Simulation summary

With MACE-MPA-0 (machine-learned potential), we obtain for V_Fe^0 (site 5 of 5) in AlFe14Si in P4/mmm, tetragonal (32-atom cell, chemical potentials of the pure elements) an E_f of 1.70 eV.

Calculations on a (0001) slab of hexagonal close-packed Sn (film thickness 21.3 Å) with HSE06 hybrid DFT yield a density of states within about 0.2 eV of the Fermi energy of 0.513 states/eV per atom.

Calculations on Ga2S2Se in I41md, tetragonal with DFT (PBEsol) yield a Voigt–Reuss–Hill shear modulus of 18.68 GPa, an aggregate Young's modulus Y (VRH) of 45.91 GPa, an elastic constant C11 of 66.62 GPa, an elastic constant C12 of 13.06 GPa, an elastic constant C13 of 12.28 GPa and an elastic constant C33 of 48.34 GPa.

With GAM, we obtain for Rh_Bi^0 in BiRh2MgO6 in R3, rhombohedral (supercell of 40 atoms) (remark: doubtful: the average over energy may be far from the value at the Fermi level itself, and can even change the other way) a density of states within about 0.4 eV of the Fermi energy of 0.335 states/eV per atom.

Calculations on N_i^0 in AuSr2 in I4/mcm, tetragonal (24-atom simulation cell, Au-rich chemical potentials) with PET-OMat-S (machine-learned potential) yield an E_f of -1.00 eV.

Calculations on Ga12FeY4 in Im-3m, cubic with r2SCAN meta-GGA yield a lattice constant a of 8.554 Å. As measured, it has a = 8.565 Å (298 K, diffraction).

With WC, we obtain for La4Ba4Sb3As in Amm2, orthorhombic a density of states within about 0.4 eV of the Fermi energy of 1.091 states/eV per atom.

With HSE06+D3(BJ), we obtain for a sheet of HfZr2S3Te3 in P1 (1 layer) a calculated E_gap of 0.35 eV.